DFT results

We ran r2SCAN on Co2MnSn in Fm-3m and found that its a-axis length is 5.952 Å. When it is measured, a = 5.984 Å (L2_1 Heusler).
We ran r²SCAN+rVV10 on bertrandite Be₄Si₂O₇(OH)₂ and found that its a-axis length is 8.665 Å, its unit-cell edge length b is 15.103 Å and its c-axis lattice parameter is 4.548 Å. As measured, it has a = 8.713, b = 15.268, c = 4.568 Å (diffraction, on the paper's own axes).
We ran MS2 on monoclinic Cs₂ZnGe₃S₈ in P2₁/c (remark: it relaxed far from the starting structure) and found that its a-axis length is 7.307 Å, its unit-cell edge length b is 16.980 Å, its c-axis lattice parameter is 15.668 Å and its interaxial angle β is 122.59 °.
We ran vdW-DF-cx on tetragonal LaB₄ in P4/mbm and found that its a-axis length is 7.295 Å and its c-axis lattice parameter is 4.167 Å. Experiment gives it a = 7.325, c = 4.181 Å (UB4 type, single crystal, 293 K, X-ray diffraction).
When jamesonite (Pb₄FeSb₆S₁₄) is calculated with PBE, the a-axis length is 4.060 Å, the unit-cell edge length b is 19.496 Å, the c-axis lattice parameter is 15.989 Å and the interaxial angle β is 93.13 °.
When alpha-FeP4 in P21/c is calculated with r²SCAN+rVV10, the a-axis length is 4.605 Å, the unit-cell edge length b is 13.613 Å, the c-axis lattice parameter is 6.979 Å and the interaxial angle β is 101.56 °.
When orthorhombic BaH₂ is calculated with HSE06, the a-axis length is 6.812 Å, the unit-cell edge length b is 4.147 Å and the c-axis lattice parameter is 7.836 Å. As measured, it has a = 6.81, b = 4.168, c = 7.87 Å (powder X-ray diffraction, on the paper's own axes).
We ran revPBE on chrysoberyl (BeAl₂O₄) and found that its a-axis length is 9.559 Å, its unit-cell edge length b is 5.561 Å and its c-axis lattice parameter is 4.489 Å. Experiment gives it a = 9.404, b = 5.476, c = 4.427 Å (diffraction, on the paper's own axes).
When orthorhombic Cs₂HgSn₃Se₈ in P2₁2₁2₁ is calculated with r2SCAN, the a-axis length is 8.060 Å, the unit-cell edge length b is 13.096 Å and the c-axis lattice parameter is 18.777 Å. In the lab, it shows a = 7.92, b = 12.666, c = 18.538 Å (293 K, diffraction, on the paper's own axes).
We ran PBE on hexagonal In₂BP₃O₁₂ in P6₃/m and found that its a-axis length is 8.322 Å and its c-axis lattice parameter is 7.906 Å. In experiments on In2BP3O12 (P63/m), a = 8.17, c = 7.737 Å (293 K, diffraction).
When paraelectric RbH₂PO₄ in I-42d is calculated with r²SCANh, the a-axis length is 7.551 Å and the c-axis lattice parameter is 7.258 Å. In experiments on it, a = 7.607, c = 7.299 Å (neutron diffraction).
We ran SCAN on A15 Nb₃Au and found that its a-axis length is 5.193 Å. In experiments on it, a = 5.21 Å (A15).
We ran revTPSS on monoclinic Zn₂P₂S₆ in C2/m and found that its a-axis length is 5.957 Å, its unit-cell edge length b is 10.318 Å, its c-axis lattice parameter is 8.455 Å and its interaxial angle β is 104.14 °. When it is measured, a = 5.98, b = 10.347, c = 6.806 Å (295 K, powder XRD, on the paper's own axes).
When monoclinic Na₂CdGe₂Se₆ in Cc is calculated with optB86b-vdW, the a-axis length is 7.562 Å, the unit-cell edge length b is 13.287 Å, the c-axis lattice parameter is 12.159 Å and the interaxial angle β is 98.33 °.
When skutterudite RhSb₃ is calculated with PBEsol, the a-axis length is 9.250 Å. Experimentally, it has a = 9.232 Å (skutterudite, 298 K).
We ran BLYP on stannite Cu₂CdSnSe₄ and found that its a-axis length is 6.044 Å and its c-axis lattice parameter is 11.885 Å. When Cu2CdSnSe4 (I-42m) is measured, a = 5.834 Å (tetragonal).
We ran r²SCAN+rVV10 on orthorhombic YF₃ in Pnma and found that its a-axis length is 6.374 Å, its unit-cell edge length b is 6.837 Å and its c-axis lattice parameter is 4.341 Å. In the lab, it shows a = 6.367, b = 6.858, c = 4.393 Å (orthorhombic beta-YF3 type, 293 K, Pnma setting, X-ray diffraction, on the paper's own axes).
We ran BLYP on orthorhombic Cs₂Ba₃(P₂O₇)₂ in P2₁2₁2₁ and found that its a-axis length is 9.165 Å, its unit-cell edge length b is 10.052 Å and its c-axis lattice parameter is 19.159 Å. In the lab, it shows a = 9.017, b = 9.606, c = 18.689 Å (296 K, diffraction, on the paper's own axes).
When A15 Cr₃Ga is calculated with BEEF-vdW, the a-axis length is 4.604 Å. As measured, it has a = 4.652 Å.
When monoclinic NiPS₃ in C2/m is calculated with optB88-vdW, the a-axis length is 5.836 Å, the unit-cell edge length b is 10.110 Å, the c-axis lattice parameter is 6.598 Å and the interaxial angle β is 106.82 °. In experiments on it, a = 5.81 Å (on the paper's own axes).
We ran r²SCAN+U on rutile MnF2 in P42/mnm and found that its a-axis length is 4.887 Å and its c-axis lattice parameter is 3.319 Å. In the lab, it shows a = 4.873, c = 3.31 Å (tetragonal, distorted rutile).
When Nb2AlC MAX phase in P63/mmc is calculated with revPBE+D3, the a-axis length is 3.064 Å and the c-axis lattice parameter is 13.754 Å. Experiment gives it a = 3.1, c = 13.8 Å (MAX phase).
We ran LAK on monoclinic Tl₃CuNb₂Se₁₂ in P2₁/c and found that its a-axis length is 9.820 Å, its unit-cell edge length b is 13.925 Å, its c-axis lattice parameter is 17.626 Å and its interaxial angle β is 117.70 °.
When monoclinic RbInS₂ in C2/c is calculated with BLYP, the a-axis length is 11.572 Å, the unit-cell edge length b is 11.572 Å, the c-axis lattice parameter is 16.112 Å and the interaxial angle β is 100.41 °. In experiments on it, a = 11.065, b = 11.064, c = 15.58 Å (single crystal, 153 K, single-crystal X-ray diffraction, on the paper's own axes).